ZnIrLa in P-6m2, hexagonal / LAK / density of states N(E) averaged over approximately E_F ± 0.2 eV: 0.460 states/eV per atom
Mg4RhAu in P4/mmm / DFT-PBEsol / density of states N(E) averaged over approximately E_F ± 0.2 eV: 0.261 states/eV per atom / Hill shear modulus: 39.52 GPa / modulus of elasticity (Hill average): 99.52 GPa / elastic constant C11: 115.3 GPa / elastic constant C12: 70.74 GPa / elastic constant C13: 54.38 GPa
GaCuLu in P63/mmc, hexagonal / BEEF-vdW / density of states N(E) averaged over approximately E_F ± 0.2 eV: 0.553 states/eV per atom
VCu2TeS3 in Cm, monoclinic, +1.5% biaxial strain parallel to (001) / revTPSS / density of states N(E) averaged over approximately E_F ± 0.2 eV: 0.543 states/eV per atom
AlAuFeTa in F-43m, cubic / mBEEF (remark: not the ground state) / density of states N(E) averaged over approximately E_F ± 0.2 eV: 0.488 states/eV per atom / mean magnitude of the group velocity on the Fermi surface: 4.492 10⁵ m/s / spin polarization P close to the Fermi level: -44.09 % / maximum spin magnetic moment on a single atom: 1.986 μB
CuSbAs2 in I-42d, tetragonal / r2SCAN+D3(BJ) / density of states N(E) averaged over approximately E_F ± 0.2 eV: 0.094 states/eV per atom
Zn5Hf in Cmmm, orthorhombic / PBEsol+SOC / density of states N(E) averaged over approximately E_F ± 0.2 eV: 0.349 states/eV per atom
Ca2Mg3Pd2 in C2/m / DFT-HSE06 / density of states N(E) averaged over approximately E_F ± 0.2 eV: 0.402 states/eV per atom / Hill shear modulus: 21.51 GPa / modulus of elasticity (Hill average): 55.90 GPa / Poisson's ratio ν_H in the Hill approximation: 0.299 / longitudinal sound velocity v_l (polycrystalline): 4.480 km/s / shear sound speed (polycrystalline): 2.397 km/s
Ga4NP2Sb in Pmm2, orthorhombic / DFT-r2SCAN / density of states N(E) averaged over approximately E_F ± 0.2 eV: 0.103 states/eV per atom
SnNiZr4 in I422, tetragonal / DFT-HSE06 / density of states N(E) averaged over approximately E_F ± 0.2 eV: 0.897 states/eV per atom
PdPtSc2 in Fm-3m, cubic / SCAN / density of states N(E) averaged over approximately E_F ± 0.2 eV: 0.546 states/eV per atom / mean magnitude of the group velocity on the Fermi surface: 6.679 10⁵ m/s
plutonium trichloride in P63/m, hexagonal, +3% biaxial strain parallel to (0001) / BLYP+U (remark: doubtful) / density of states N(E) averaged over approximately E_F ± 0.2 eV: 1.139 states/eV per atom / spin polarization P close to the Fermi level: 100 %
MgPtPd2 in P4/mmm / vdW-DF-cx / density of states N(E) averaged over approximately E_F ± 0.2 eV: 0.970 states/eV per atom / mean magnitude of the group velocity on the Fermi surface: 3.710 10⁵ m/s
Pd5SiP in P4/mmm, tetragonal, at the lattice parameters of Ni5SiP / DFT-HSE06 / density of states N(E) averaged over approximately E_F ± 0.2 eV: 0.251 states/eV per atom
BiAu2In in Pmmn, orthorhombic / DFT-PBEsol / density of states N(E) averaged over approximately E_F ± 0.2 eV: 0.393 states/eV per atom / Hill shear modulus: 18.51 GPa / modulus of elasticity (Hill average): 51.94 GPa / Poisson's ratio ν_H in the Hill approximation: 0.403 / longitudinal sound velocity v_l (polycrystalline): 2.998 km/s / shear sound speed (polycrystalline): 1.208 km/s
Sc3FeO in Pm-3m, -1% biaxial strain in the (111) plane / DFT-PBEsol / density of states N(E) averaged over approximately E_F ± 0.2 eV: 1.102 states/eV per atom / spin polarization P close to the Fermi level: 19.34 % / maximum spin magnetic moment on a single atom: 2.135 μB / strain energy: 2.031 meV/atom / ⟨σ_∥⟩ (tension positive): -2.177 GPa
ZnCuV4 in P4/mmm, tetragonal / LDA (VWN) / density of states N(E) averaged over approximately E_F ± 0.2 eV: 0.867 states/eV per atom
IrTa in Cmmm, orthorhombic / DFT-HSE06 / density of states N(E) averaged over approximately E_F ± 0.2 eV: 0.543 states/eV per atom / mean magnitude of the group velocity on the Fermi surface: 5.815 10⁵ m/s
AlZn2Cu in Pmmn, orthorhombic / DFT-r2SCAN / density of states N(E) averaged over approximately E_F ± 0.2 eV: 0.187 states/eV per atom
Al7Ru in Fmmm, orthorhombic / DFT-r2SCAN (remark: doubtful: the average over energy may be far from the value at the Fermi level itself, and can even change the other way) / density of states N(E) averaged over approximately E_F ± 0.2 eV: 0.357 states/eV per atom
rutile NbO2 in P42/mnm, on the lattice of MoO2 / PBEsol+U+SOC / density of states N(E) averaged over approximately E_F ± 0.2 eV: 0.784 states/eV per atom
Ba2IrNiO6 in Fm-3m, +2% biaxial strain in the (001) plane / DFT (LDA) / density of states N(E) averaged over approximately E_F ± 0.2 eV: 0.629 states/eV per atom / spin polarization P close to the Fermi level: 21.84 % / maximum spin magnetic moment on a single atom: 1.543 μB
Sb3Al2N5 in I-4m2, tetragonal / DFT (LDA) / density of states N(E) averaged over approximately E_F ± 0.2 eV: 0.245 states/eV per atom
manganese monogermanide in P6/mmm, hexagonal, at the lattice parameters of MnSn / DFT-r2SCAN / density of states N(E) averaged over approximately E_F ± 0.2 eV: 0.747 states/eV per atom / spin polarization P close to the Fermi level: -35.28 % / maximum spin magnetic moment on a single atom: 3.742 μB [expt.: unstrained MnGe (B20 cubic, P213): ordered moment 1.83 μB (for Mn, 10 K, neutron powder diffraction)]
GaZnZr in C2/m, monoclinic / DFT-HSE06 / density of states N(E) averaged over approximately E_F ± 0.2 eV: 0.255 states/eV per atom
MgLaNi2P2 in P-3m1, -1.5% biaxial strain in the (11-20) plane, other dimensions held / LAK / density of states N(E) averaged over approximately E_F ± 0.2 eV: 0.447 states/eV per atom
NbVMo2 in Imm2 / DFT-HSE06 / density of states N(E) averaged over approximately E_F ± 0.2 eV: 0.543 states/eV per atom / mean magnitude of the group velocity on the Fermi surface: 6.207 10⁵ m/s
SnCd2S2Te in P3m1, trigonal / DFT (LDA) / density of states N(E) averaged over approximately E_F ± 0.2 eV: 0.134 states/eV per atom
Li2PtCa in P4/mmm, tetragonal / BLYP / density of states N(E) averaged over approximately E_F ± 0.2 eV: 0.321 states/eV per atom / unscreened plasma energy averaged over polarisation directions: 4.023 eV / intraband plasma frequency ω_p (E ∥ ab): 3.653 eV / ħω_p,c: 4.676 eV / ρ_0λ averaged over transport directions: 20.95 10⁻¹⁶ Ω m² / ab-plane ρ × λ: 27.11 10⁻¹⁶ Ω m²
NiAs-type scandium monotelluride in P63/mmc, hexagonal / DFT-PBEsol / density of states N(E) averaged over approximately E_F ± 0.2 eV: 0.771 states/eV per atom / mean magnitude of the group velocity on the Fermi surface: 3.434 10⁵ m/s / Hill shear modulus: 37.35 GPa / modulus of elasticity (Hill average): 95.26 GPa / elastic constant C11: 99.21 GPa / elastic constant C12: 39.63 GPa
Zr2As in I4/mmm, tetragonal / rev-vdW-DF2 / density of states N(E) averaged over approximately E_F ± 0.2 eV: 0.624 states/eV per atom
Al2Ni3Mo in P4/mmm, tetragonal / WC / density of states N(E) averaged over approximately E_F ± 0.2 eV: 0.670 states/eV per atom